Calculated properties

1. HfRhP (P-62m), on the lattice of TaRhP: HSE06 DOS near E$_F$ (about ±0.2 eV) 0.329 states/eV per atom
2. InAlSb2 (P2/m): PET-MAD-S 1.6 (machine-learned potential) cell volume per atom 26.4 Å³/atom
3. hexagonal Ga$_3$PtY$_3$Si$_2$ (P$\bar{6}$2m, #189): optB88-vdW E$_{form}$ -0.81 eV/atom
4. rhombohedral ordered Mg$_{0.4}$Zn$_{0.6}$S$_{0.8}$Te$_{0.2}$ (R3m, #160): SevenNet-0 (machine-learned potential) lowest zone-center optical phonon frequency (negative if imaginary) 25.13 cm^-1
5. monoclinic antimony sulfobromide (C2/m, #12): MACE-MPA-0+D3(BJ) (machine-learned potential) cell volume per atom 27.4 Å³/atom [experiment: SbSBr (Pnma): volume 26.18 Å³/atom (diffraction)]
6. scheelite-type lead tungstate, C2/c symmetry prior to optimization: r2SCAN energy per atom referenced to the I41/a structure 0.000 meV per atom
7. monoclinic Cu$_3$AsTe$_2$Se$_2$ (C2, #5): HSE03 cell volume per atom 24.1 Å³/atom
8. TiAs (P4/nmm): PBEsol density 6.194 g cm⁻³, mean nearest-neighbor separation 2.565 Å, unit-cell edge length a 3.521 Å, c 5.312 Å, mean distance d$_{avg}$ of the 6 nearest atoms from the Ti site 2.595 Å
9. tetragonal PdNiSc$_2$ (P4/mmm, #123): MACE-MPA-0 (machine-learned potential) modulus of rigidity (Hill average) 40.11 GPa, E$_{VRH}$ 106.7 GPa, elastic stiffness coefficient c$_{11}$ 158.5 GPa, elastic stiffness coefficient c$_{12}$ 76.05 GPa, elastic stiffness coefficient c$_{13}$ 78.66 GPa, elastic stiffness coefficient c$_{33}$ 155.2 GPa
10. triclinic AlCdZnNaSe$_3$S (P1, #1): r2SCAN+D4 (remark: doubtful) directionally averaged hole effective mass (harmonic mean) 0.474 mₑ
11. trigonal Sr$_2$CN$_2$F$_2$ (P$\bar{3}$m1, #164): r2SCAN+D3(BJ) calculated band gap 4.16 eV
12. rhombohedral Li$_2$B (R$\bar{3}$m, #166): HSE06 (remark: doubtful: it includes the strain energy of another functional's geometry) E$_{form}$ -0.09 eV/atom
13. rhombohedral YLiS$_2$ (R$\bar{3}$m, #166): HSE06 calculated E$_g$^dir 4.012 eV
14. Zr10AgAu (C2/m): LDA DOS near E$_F$ (about ±0.4 eV) 1.300 states/eV per atom
15. CdGe2I6 (C2/m): HSE06 calculated band gap 2.73 eV
16. rhombohedral AlSiS (R$\bar{3}$m, #166), at p = 4 GPa: HSE06+D3(BJ) calculated band gap 1.33 eV
17. rhombohedral InB$_4$NAs$_4$ (R3m, #160): GFN1-xTB (tight binding) (remark: without LO-TO splitting) highest phonon wavenumber at q = 0 (without LO–TO splitting) 883 cm^-1
18. cubic AuTi$_3$N (Pm$\bar{3}$m, #221): PET-OMat-S (machine-learned potential) polycrystalline P-wave velocity 5.829 km/s, transverse acoustic velocity v$_T$ in polycrystalline form 3.074 km/s, elastic Debye temperature θ$_D$ 422.9 K
19. Ba2Cu3S5 (Cmmm): PBEsol elastic Debye temperature θ$_D$ 226.5 K
20. LaPtP (P-6m2): rev-vdW-DF2 cell volume per atom 21.0 Å³/atom
21. tetragonal Y$_2$Sc$_2$CSn$_2$ (I4/mmm, #139): PET-OMAD-S (machine-learned potential) modulus of rigidity (Hill average) 49.60 GPa, E$_{VRH}$ 121.6 GPa, elastic stiffness coefficient c$_{11}$ 164.5 GPa, elastic stiffness coefficient c$_{12}$ 42.86 GPa, elastic stiffness coefficient c$_{13}$ 25.44 GPa, elastic stiffness coefficient c$_{33}$ 150.6 GPa
22. Y2AsPSe8 (C2): HSE06+D3(BJ) calculated E$_g$^dir 1.742 eV, directionally averaged hole effective mass (harmonic mean) 1.145 mₑ
23. hexagonal zirconium nickel tin (P6$_3$mc, #186), using the ZrPdSn cell parameters: LAK DOS near E$_F$ (about ±0.2 eV) 0.208 states/eV per atom
24. Cs2La2SSe3 (P3m1), +1.5% biaxial strain in the (0001) plane: PBEsol calculated E$_g$^dir 2.448 eV
25. Ta2NbV3AsP5 (Cm): HSE06 (remark: doubtful: it includes the strain energy of another functional's geometry) E$_{form}$ -0.96 eV/atom
26. cubic ordered Mg$_2$Si$_{0.5}$Ge$_{0.5}$O$_4$ (F$\bar{4}$3m, #216): MACE-MPA-0+D3(BJ) (machine-learned potential) cell volume per atom 9.9 Å³/atom
27. triclinic ordered PbHf$_{0.5}$Ti$_{0.5}$Se$_3$ (P$\bar{1}$, #2): r2SCAN+rVV10+SOC E$_{form}$ -0.95 eV/atom
28. monoclinic GaTlSSe (C2/m, #12), +3% [100] uniaxial strain, lateral dimensions fixed: HSE06 calculated E$_g$^dir 1.390 eV
29. tetragonal AgBS$_2$ (I$\bar{4}$2d, #122): HSE06+BSE 589 nm refractive index with excitonic contributions included 2.818
30. FeNiAs (P-62m): r2SCAN (remark: not the ground state) unit-cell edge length a 5.975 Å, c 3.748 Å, density 8.146 g cm⁻³, mean nearest-neighbor separation 2.361 Å, mean As–neighbor distance (9 nearest neighbors) 2.469 Å
31. A15 Nb$_3$Si (Pm$\bar{3}$n, #223), -0.5% uniaxial deformation along [110]: PET-MAD-S 1.6 (machine-learned potential) total energy per atom referenced to zero strain 0.214 meV per atom, longitudinal stress in uniaxial tension (+) or compression (−) -0.850 GPa
32. hexagonal CaBaOTe (P6$_3$mc, #186): BEEF-vdW cell volume per atom 32.1 Å³/atom